DFT results

According to PBEsol, Zn2HgCd3Te6 [Cm, monoclinic] has an atomic volume of 32 Å3/atom. According to r2SCAN, B2NP [Pmc21, orthorhombic] ((001) in-plane biaxial strain of +3.6%) has an atomic volume of 9 Å3/atom. At the r2SCAN level, AlCuCa [P4/nmm, tetragonal] shows an atomic volume of 21 Å3/atom. At the PBEsol level, Zn2Ag4Ca3Sr3 [C2/m, monoclinic] shows an atomic volume of 26 Å3/atom. At the r2SCAN level, K2SCl4Br2 [I4/m, tetragonal] shows an atomic volume of 28 Å3/atom. At the HSE06 level, CaYCuSi [F-43m] shows an atomic volume of 22 Å3/atom. According to PET-OMAD-S (machine-learned potential), Cd2Hg2SeTe3 [R3m] has an atomic volume of 33 Å3/atom. According to LDA, CuRh2Mo [I4/mmm, tetragonal] has an atomic volume of 13 Å3/atom. According to PET-OMat-S (machine-learned potential), MgCaBaTe3 [Cmcm, orthorhombic] ((100) in-plane biaxial strain of +3%) has an atomic volume of 37 Å3/atom. According to SevenNet-l3i5 (machine-learned potential), Pd7Y [Fm-3m, cubic] has an atomic volume of 17 Å3/atom. According to r2SCAN, CsPbBr3 [R-3c] (-3% biaxial strain in the (0001) plane) has an atomic volume of 40 Å3/atom. Measurements on unstrained CsPbBr3 (Pnma) find a volume of 39.66 Å³/atom (293 K, diffraction). At the HISS level, BiAu3Te4 [C2/m, monoclinic] shows an atomic volume of 28 Å3/atom. At the LDA level, ZrSSe [P3m1, trigonal] ((0001) in-plane biaxial strain of +1%) shows an atomic volume of 23 Å3/atom. According to HSE06, chalcopyrite copper gallium ditelluride has an atomic volume of 28 Å3/atom. According to PBEsol, Zn2MgS3 [Imm2, orthorhombic] has an atomic volume of 20 Å3/atom. According to r2SCAN, HfTi2V6Mn3 [Immm] has an atomic volume of 14 Å3/atom. According to r2SCAN+D3(BJ), NbW2S3Se3 [Cm, monoclinic] has an atomic volume of 20 Å3/atom. According to LDA, VMoNbS6 [Cm] has an atomic volume of 17 Å3/atom. At the HSE06 level, RuTiSr2O6 [Fm-3m, cubic] shows an atomic volume of 12 Å3/atom. According to LDA, CdCs2Cl2Br2 [I4/mmm, tetragonal] has an atomic volume of 33 Å3/atom. According to r2SCAN+D3(BJ), In2Ca2S5 [P-3m1, trigonal] has an atomic volume of 25 Å3/atom. According to PBEsol, L21 SnCo2Sc (under an applied pressure of 15 GPa) has an atomic volume of 13 Å3/atom. Experimentally, SnCo2Sc (Fm-3m) at ambient pressure has a volume of 14.81 Å³/atom (diffraction). According to r2SCAN, KBe2BO3F2 [R32] (-2.25% biaxial strain in the (10-10) plane) has an atomic volume of 11 Å3/atom. Experimentally, unstrained KBe2BO3F2 (R32) has a volume of 11.78 Å³/atom (diffraction). At the PET-MAD-S 1.6 (machine-learned potential) level, CdFrI3 [Pm-3m, cubic] shows an atomic volume of 43 Å3/atom. According to r2SCAN, AgCuSr [P-6m2, hexagonal] has an atomic volume of 24 Å3/atom. At the HSE06 level, SrAuSi3 [Fmm2] shows an atomic volume of 19 Å3/atom. At the LDA level, PdMg2O4 [Cmmm, orthorhombic] shows an atomic volume of 11 Å3/atom. According to HSE06, K2Cs2OIBr [I4mm, tetragonal] has an atomic volume of 39 Å3/atom. According to PBEsol, SnOsBe [I4mm, tetragonal] has an atomic volume of 14 Å3/atom. At the rVV10 level, SeF4 [P21] (at 0.5 GPa) (remark: doubtful) shows an atomic volume of 15 Å3/atom. At the PET-OMAD-S (machine-learned potential) level, AgRhMg4 [P4/mmm, tetragonal] shows an atomic volume of 18 Å3/atom. At the PET-OMat-S (machine-learned potential) level, SnTi4CdC2 [P-6m2, hexagonal] shows an atomic volume of 15 Å3/atom.